Computed values

Task: estimate the r2SCAN meta-GGA result for TlLaOSe (space group P21/m).
Answer: atomic volume 26.6 Å³ per atom

Q: What does r2SCAN meta-GGA give for CdCsH3 (space group Pnma, #62)?
A: The ρ_calc is 3.68 g cm⁻³ and the cohesive energy E_c is 1.90 eV/atom.

Measurements on SnF2 (P212121) find a volume of 18.11 Å³/atom (diffraction).
Q: What does DFT (PBE) give for SnF2 (space group P41212)?
A: The atomic volume is 20.0 Å³ per atom.

Q: What does r2SCAN+rVV10 give for ordered PbTe0.5Se0.5 (space group Pm, #6)?
A: The net magnetization is 0.00 μB/atom.

Task: estimate the HSE06 hybrid DFT result for Au3K3Sb2 (space group R-3m, #166).
Answer: E_f -0.51 eV/atom

Q: What does r2SCAN meta-GGA give for Ti4N5 (space group Cmcm)?
A: The net magnetization is 0.00 μB/atom.

Q: What does r2SCAN meta-GGA give for CaGeSr (space group Pnma, #62)?
A: The ρ_calc is 3.63 g cm⁻³, the formation energy with respect to competing phases is -42 meV/atom and the cohesive energy E_c is 3.31 eV/atom.

Q: What does r2SCAN meta-GGA give for BNi6P2 (space group P-6, #174)?
A: The E_f is -0.43 eV/atom.

Q: What does r2SCAN+rVV10 give for MnRh2TeSe3 (space group R-3m)?
A: The atomic volume is 21.5 Å³ per atom.

In the lab, SeTh (Fm-3m) shows a volume of 25.19 Å³/atom (diffraction).
Q: What does r2SCAN meta-GGA give for SeTh (space group Fm-3m, #225)?
A: The atomic volume is 26.2 Å³ per atom.

Q: What does HSE06 hybrid DFT give for AcCuNb2O7 (space group I-4m2, #119)?
A: The theoretical direct band gap is 1.06 eV.

When AlCo2Ti (Fm-3m) is measured, the saturation moment per atom is 0.1875 μB (5 K, SQUID magnetometry).
Task: estimate the r2SCAN meta-GGA result for L21 AlCo2Ti.
Answer: net magnetization 0.00 μB/atom